Calculated properties

r2SCAN run on TiCoSi (P21/m, no. 11) finished: theoretical band gap = 0.00 eV
r2SCAN run on Cd2MnSbO6 (C2/m, no. 12), substitutional copper on the cadmium site, 1 in 8 (remark: not the ground state; doubtful) finished: net spin moment of the cell = 15 μB, largest spin moment on one atom = 3.451 μB
HSE06 run on Sr2PdAg (P21/m) finished: density of states within about 0.2 eV of the Fermi level = 0.420 states/eV per atom
LDA run on MgNi2P2 (100) surface (I4/mmm, no. 139), 7.6 Å film (remark: doubtful: it includes the strain energy of another functional's geometry) finished: surface energy = 1.32 J/m²
MS0 run on Fe2Pd6Ag, (001) thin film, about 8 Å thick (on the ordered crystal's own axes), with Ni for the outermost Fe finished: work function = 4.55 eV
HSE12s run on stannite Cu2ZnGeTe4 (remark: doubtful) finished: theoretical widest gap near the Fermi level = 0.449 eV
r2SCAN run on D03 Fe3Al, substitutional zinc on the iron site (next to 8 Fe), 1 in 24 (remark: doubtful) finished: net spin moment of the cell = 56.62 μB
HSE06 run on chalcopyrite ZnSnAs2, substitutional cadmium on the zinc site, 1 in 8 finished: theoretical widest gap near the Fermi level = 0.622 eV, theoretical gap between filled and empty levels = 0.622 eV [observed: undoped ZnSnAs2 (I-42d): band gap 0.7 eV (polycrystal, thermal gap from Arrhenius slope of high-temperature conductivity)]
HSE06 run on ordered Zr0.5Ti0.5PtSi (R3m, no. 160) (remark: doubtful: it includes the strain energy of another functional's geometry) finished: energy of formation = -1.15 eV per atom
r2SCAN run on MgZr2Rh (110) surface (P4mm, no. 99), 6.8 Å film finished: density of states within about 0.2 eV of the Fermi level = 0.908 states/eV per atom
r²SCAN+rVV10 run on Au6CuSn12 (0001) surface (R-3, no. 148), 7.6 Å film finished: work function = 4.37 eV
PBEsol run on Hf3RhS6 (11-20) surface (R-3, no. 148), 12.1 Å film finished: density of states within about 0.2 eV of the Fermi level = 0.416 states/eV per atom